Calculated properties

| compound | symmetry | system | measured | theory | remark | result |
|---|---|---|---|---|---|---|
| magnesium chromite (MgCr2O4) | I4_1/amd | - | ordered moment 2.08 μB (for Cr, neutron diffraction) | DFT (PBE) | - | largest spin moment on one atom 2.744 μB |
| Ga2SeS | P6_3mc | +1.5% biaxial strain in the (0001) plane, other dimensions held | - | PBE+D3(BJ) | - | electron effective mass 0.15 electron masses |
| Ti2Pb3C3Sn2 | R3m | - | - | SevenNet-l3i5 (machine-learned potential) | - | formation energy 0.98 eV per atom |
| YSc2GaN4 | R-3m | - | - | DFT (r2SCAN) | - | bulk modulus 200 GPa |
| SiGe | P6_3/mmc | - | - | AM05 | doubtful: it includes the strain energy of another functional's geometry | energy relative to the Cm structure 258.8 meV/atom |
| Cd2NF | R-3m | +0.5% uniaxial strain along [0001] | - | WC | - | volume 14.3 Å³ per atom |
| lanthanum copper oxysulfide (LaCuOS) | P4/nmm | +1.5% biaxial strain in the (110) plane | - | DFT (PBE) | - | lowest optical phonon at the zone centre (negative if imaginary) 52.40 cm⁻¹; mean electronic relative permittivity 7.338; long-wavelength refractive index (mean over directions) 2.709 |
| Bi2Sb4Se6Te3 | - | 2D sheet | - | DFT (PBEsol) | - | electron effective mass 0.09 electron masses |
| anatase-type SnO2 | I41/amd | - | SnO2 (rutile, P42/mnm): band gap 3.8 eV (powder, UV-vis-NIR diffuse reflectance) | HSE03 | - | calculated band gap 3.26 eV |
| TaNb2VO10 | Pm | - | - | DFT (PBE) | - | calculated smallest direct gap 1.682 eV |
| WMo | Cmmm | - | - | DFT (r2SCAN) | doubtful: it includes the strain energy of another functional's geometry | formation energy 0.01 eV per atom |
| TiMoN2 | P-6m2 | -1.5% biaxial strain in the (0001) plane | - | DFT (r2SCAN) | - | calculated band gap 0.00 eV |